Ba4Sr6PdPt in Pmmn, No. 59 (SL with (m, n) = (2, 2)) was studied in MACE-MPA-0 (machine-learned potential), where its formation energy equals -0.29 eV/atom.
Within HSE03, Ni3Cd in P63/mmc, No. 194 (remark: doubtful) is found to have a volume of 13.3 Å³/atom.
Within SevenNet-0 (machine-learned potential), PdCuTe2Se2 in P2, No. 3 (SL with (m, n) = (2, 2)) is found to have a formation energy of -0.21 eV/atom.
Within MVS, In2NbVO8 in C2/m, No. 12 (SL with (m, n) = (2, 2)) is found to have a theoretical band gap of 3.60 eV.
A sheet of tantalum disulfide (two stacked monolayers, same orientation, sulfur over hollow sites) was studied in r2SCAN, where its work function equals 6.10 eV.
Be4IrAl in F-43m was studied in HSE06, where its density equals 7.549 g/cm³, its mean distance to the nearest neighbour equals 2.272 Å, its lattice constant a equals 6.078 Å and its mean distance from Ir to its 16 nearest neighbours equals 2.548 Å.
Ba2Sr2Hg3Ga in Pmm2 (1 + 1 superlattice) was studied in PET-OMat-S (machine-learned potential), where its volume equals 36.3 Å³/atom.
MoAs in P-6m2 was studied in PBEsol, where its formation energy equals -0.29 eV/atom.
A sheet of Sb2S2Te (parallel-stacked bilayer, S on top of S) was studied in HSE06+D3, where its theoretical smallest direct gap equals 1.542 eV and its binding energy of the two layers equals 0.140 J/m².
Cs2TeSeS4 in P1, No. 1 was studied in r2SCAN, where its bulk modulus equals 15 GPa.
TiTaRuCo3 in R3m, No. 160 was studied in r2SCAN, where its formation energy equals -0.11 eV/atom.
Within PBEsol, La2Ir3NiP4 in P-4m2 is found to have a formation energy of -1.07 eV/atom.
Within PBEsol+D3(BJ), Cd2SeS in P3m1 (1 + 1 superlattice) is found to have a bulk modulus of 62 GPa.
La4GePTe2 in Cmmm, No. 65 was studied in HSE06, where its formation energy equals -1.60 eV/atom.
Measurements on NbO2 (I41/a) find a volume of 11.69 Å³/atom (diffraction). Within LDA, rutile niobium dioxide is found to have a volume of 11.7 Å³/atom.
Within HSE06, MgZnC2N4 in R-3m (1 + 1 superlattice) is found to have a theoretical band gap of 4.23 eV.
Within SevenNet-0 (machine-learned potential), V3Cr3Sn2 in R-3, No. 148 (SL with (m, n) = (2, 2)) is found to have a bulk modulus of 166 GPa.
CuAgAl2O4 in R-3m (1 + 1 superlattice) was studied in r2SCAN, where its density equals 5.746 g/cm³, its mean distance to the nearest neighbour equals 1.918 Å, its lattice constant a equals 2.863 Å, its lattice constant c equals 35.35 Å, its mean distance from Cu to its 2 nearest neighbours equals 1.865 Å and its mean distance from Ag to its 2 nearest neighbours equals 2.111 Å.
Within PBEsol, Hg2Ge2SeS in P21/m, No. 11 (SL with (m, n) = (2, 2)) is found to have a mean distance from S to its 4 nearest neighbours of 2.606 Å.
Within r2SCAN, TaTiW2 in Pmma, No. 51 (SL with (m, n) = (2, 2)) is found to have a mean distance from Ta to its 8 nearest neighbours of 2.782 Å.
Within PBEsol+D3(BJ), B4SbAsP2 in Pm, No. 6 (SL with (m, n) = (2, 2)) (remark: doubtful: the gap is so narrow that the bands may be inverted) is found to have an electron effective mass of 0.31 m_e.
HfFe4Zn in F-43m was studied in PBEsol, where its magnetic moment equals 0.96 μB/atom.
Zr2WAu in P4/mmm, No. 123 was studied in SevenNet-l3i5 (machine-learned potential), where its formation energy equals -0.23 eV/atom.
Within r2SCAN, HfZrB in P2/m, No. 10 (SL with (m, n) = (1, 1)) is found to have a density of 9.373 g/cm³, a mean distance to the nearest neighbour of 2.476 Å, a lattice constant a of 5.517 Å, a lattice constant b of 3.180 Å, a lattice constant c of 11.47 Å and a β of the conventional cell of 99.02 °.